## cubic perovskite MgCsF₃
HSE06@PBE results
theoretical VBM–CBM gap: 9.15 eV

## ordered Ge₀.₃Si₀.₇ in R3m
TPSS results
theoretical VBM–CBM gap: 0.37 eV
expt.: Ge0.3Si0.7 (alloy, amorphous): optical gap 1.55 eV (film, hydrogenated (a-Si1-xGex:H), glow discharge)

## bcc Fe
WC results
density of states within about 0.2 eV of the Fermi energy: 0.948 states/eV per atom
Fermi velocity averaged over the Fermi surface: 4.219 10⁵ m/s
spin polarization around the Fermi energy: 43.26 %
maximum site-projected spin moment: 2.109 Bohr magnetons
expt.: ordered moment 2.2 μB (for Fe, polarized neutron diffraction)

## orthorhombic Cu₃Ba₂YO₇
DFT (r2SCAN) results
lattice constant a: 3.811 Å
length of lattice vector b: 3.873 Å
length of lattice vector c: 11.64 Å
density: 6.441 g cm⁻³
average nearest-neighbor distance ⟨dNN⟩: 2.073 Å
d_min(O–first shell): 1.851 Å
expt.: a = 3.82, b = 3.885, c = 11.676 Å (diffraction, on the paper's own axes), density 6.38 g/cm³ (theoretical (fully dense) density)

## Mn₃Nb₃Li₄Te₂O₁₆ in Cm, under uniaxial strain of -2.4% in the [010] direction
DFT (PBE) results
remark: not the ground state
maximum site-projected spin moment: 3.999 Bohr magnetons
strain energy: 4.278 meV per atom
uniaxial stress (tension positive): -2.979 GPa

## ordered Ge₁.₅Si₁.₅N₄ in C2, under biaxial strain of +4.5% in the (100) plane, other dimensions fixed
PET-OMAD-S (machine-learned potential) results
strain energy: 60.57 meV per atom
mean biaxial stress (tension positive): 18.99 GPa

## H₄NF in P6₃mc
r2SCAN+D4 results
electron band mass: 0.63 mₑ

## In3BAs4 in Pm, +4.5% uniaxial strain along [010]
PET-OMat-S (machine-learned potential) results
V/N: 25.7 Å^3/atom

## MoC in P6₃/mmc
DFT (PBEsol) results
remark: doubtful
Fermi velocity averaged over the Fermi surface: 3.593 10⁵ m/s

## ScGa3Al2As6 in P3m1
DFT (PBE) results
V/N: 24.7 Å^3/atom

## Ti₂WNbO₈ in Pm
DFT (PBEsol) results
d_min(O–first shell): 1.901 Å
distance from O to its farthest first-shell neighbor: 2.071 Å

## ordered Hf₀.₂Ti₀.₈N in R-3m, biaxially strained by -2% in the (0001) plane
PET-OMAD-S (machine-learned potential) results
V/N: 9.5 Å^3/atom